First-principles data

Ba4 O1 Te3 (space group Pm-3m) was studied in revPBE0, where its calculated bandgap energy equals 2.6 eV.

Experimentally, GaP (P63mc) has a band gap of 2.19 eV (nanostructure, film, 10 K, photoluminescence excitation). Within GW (G₀W₀@PBE), wurtzite GaP (under 1 GPa pressure) is found to have a calculated bandgap energy of 2.1 eV.

Experimentally, O3 Pd1 Se1 (P21/m) has an optical gap of 2.71 eV (nanostructure, 2 layers, UV-vis absorption). O3 Pd1 Se1 (space group P21/m) was studied in HSE06, where its calculated bandgap energy equals 2.8 eV.

Within HSE06, Al3 As4 B2 N1 (space group R3m) is found to have a calculated bandgap energy of 0.0 eV.